According to r2SCAN+rVV10, CdSiBi2 (I-42d) has a cell volume per atom of 33.1 Å^3/atom. According to r2SCAN, BaSrGdBiO6 (P-1) has a cell volume per atom of 15.7 Å^3/atom. According to r2SCAN, Y4PtAg3 (Im-3m) has a cell volume per atom of 22.9 Å^3/atom. According to r2SCAN+rVV10, CuGa3As2Te2 (C2) has a cell volume per atom of 24.8 Å^3/atom. At the r2SCAN level, YTi2N3 (P-3m1) shows a cell volume per atom of 11.0 Å^3/atom. At the r2SCAN level, Li2Ni12Si7 (P-6) shows a cell volume per atom of 11.8 Å^3/atom. According to r2SCAN, Cu2InGaS4 (I-4) has a cell volume per atom of 19.9 Å^3/atom. According to r2SCAN+rVV10, YPt7Si2 (I4/mmm) has a cell volume per atom of 16.0 Å^3/atom. Measurements on NaLiTe (Pnma) find a volume of 25.07 Å³/atom (diffraction). At the HSE06+D3 level, NaLiTe (Pnma) shows a cell volume per atom of 22.0 Å^3/atom. At the r2SCAN level, stannite-type Cu2ZnSiSe4 shows a cell volume per atom of 21.1 Å^3/atom. At the r2SCAN+rVV10 level, La4O (Pm-3m) shows a cell volume per atom of 27.6 Å^3/atom. Experimentally, TiCo3 (Pm-3m) has a volume of 11.38 Å³/atom (diffraction). At the r2SCAN level, L12 TiCo3 (Pm-3m) shows a cell volume per atom of 11.5 Å^3/atom.